1. Cs3Fe2F9(0001) slab (P63/mmc): the study of adsorption in HSE06 (starting from r2SCAN's structures) HSE06 adsorption energy of CO -0.08 eV
2. Ag2InBS4 (I-4): r²SCAN enthalpy of formation -0.45 eV per atom
3. Y12Ni6Te (Im-3): r²SCAN total magnetic moment per atom 0.00 Bohr magnetons per atom
4. Ti3CuO(130) slab (Cmcm): r²SCAN work function Φ 3.83 eV
5. NbS2Br2 (C2/m), interstitial H: the study of a defect (r2SCAN+rVV10, against HSE06's band edges) defect formation energy for a midgap Fermi level, minimized over the allowed atomic chemical potentials 1.71 eV
6. SrSiF6 (R-3m): HSE06 calculated E_g^dir 10.19 eV, calculated energy gap including spin-orbit interaction 10.19 eV
7. Co7Ge (Pmm2), (010) surface: r²SCAN γ_surf 1.94 J m-2
8. Ca8Mn8ZrSi7O32 (Cm): HSE06 enthalpy of formation -2.81 eV per atom
9. LiTl7S8O24F8 (Cm): HSE06 calculated energy band gap 6.06 eV
10. hexagonal Mn3Ge (P63/mmc), (20-21) surface: r²SCAN work function Φ 4.21 eV
11. Ba3Zn2P4 (C2/m): HSE06 calculated energy band gap 0.23 eV
12. MgZr8(021) slab (Cmcm): GGA-PBEsol (remark: perhaps lowered by a distortion) γ_surf 1.75 J m-2
13. Mg5CdO6 (C2/m): HSE06 calculated E_g^dir 5.01 eV, calculated energy gap including spin-orbit interaction 4.55 eV
14. TaSi (Fm-3m): r²SCAN total magnetic moment per atom 0.00 Bohr magnetons per atom
15. KBeAsO4 (I-4): r²SCAN crystal density 3.19 g/cm³, E_compound − E_competing phases 14 meV/atom, cohesive energy 4.78 eV per atom
16. In2V2O7 (C2/m): r2SCAN+U+rVV10 (remark: the magnetic order is undecided) site magnetic moment (max.) 0.85 μ_B, magnetization 0.16 T, energetic preference for ferromagnetism over the lowest-lying alternative ordering 0.0 meV per magnetic atom
17. UPd5Al2 (I4/mmm), neutral Al vacancy, Al-rich: r²SCAN ΔE_f 2.25 eV
18. SbAsSe3 (P21/c): QSGW with the vertex bandgap E_g (QSGW + vertex) 1.98 eV, lowest direct QP bandgap (QSGW incl. vertex correction) 2.16 eV
19. Lu7Nb8MoC16 (P-1): r²SCAN shear modulus 179 GPa, Young's modulus 427 GPa
20. Gd2MgIr2 (Immm): r2SCAN, from the Fermi surface mean plasma frequency 3.44 eV
21. Mg2P2Se6 (C2/m): r2SCAN+rVV10 bulk modulus B_0 28 GPa
22. YFe3(0001) slab (R-3m): r²SCAN E_ads(H) from r2SCAN -0.65 eV, E_ads(S) from r2SCAN -3.73 eV, r²SCAN adsorption energy difference ΔE_H* − ΔE_S* 3.09 eV
23. Mo12N8F (Cm), ISPIN = 1: r²SCAN volume 11.1 Å³/atom
24. β-PbO (Pbcm): HSE06+D3 volume 18.5 Å³/atom [measured: volume = 19.08 Å³/atom (diffraction)]
25. Ba3SnN (P4/mmm): r²SCAN (remark: the magnetic order is undecided) site magnetic moment (max.) 0.33 μ_B, magnetization 0.06 T, magnitude of the spin polarisation of the Fermi-level density of states 69 %, energetic preference for ferromagnetism over the lowest-lying alternative ordering 0.0 meV per magnetic atom
26. HfGa (Pbcm), (001) surface: r²SCAN γ_surf 1.91 J m-2
27. KHg2-type SrAl2: r²SCAN enthalpy of formation -0.30 eV per atom
28. zincblende magnesium selenide: HSE06 calculated E_g^dir 3.67 eV [measured: band gap = 4.05 eV (zinc blende, 300 K)]
29. Sr8Ca18MgO27 (R-3m): r²SCAN shear modulus 72 GPa, Young's modulus 178 GPa
30. Ge2As2Se5 (P-3m1), interstitial Fe atom: the study of a defect (r2SCAN+rVV10, against HSE06's band edges) defect formation energy for a midgap Fermi level, minimized over the allowed atomic chemical potentials 1.19 eV, interstitial formation energy at mid-gap (elemental reference) 0.58 eV
31. Sn4SbTe3 (I4/mmm): r2SCAN+rVV10 crystal density 6.64 g/cm³, E_compound − E_competing phases 22 meV/atom, cohesive energy 3.22 eV per atom, N(E_F) 0.41 per eV per atom
32. MgV4O10 (P-1): r2SCAN+U enthalpy of formation -2.50 eV per atom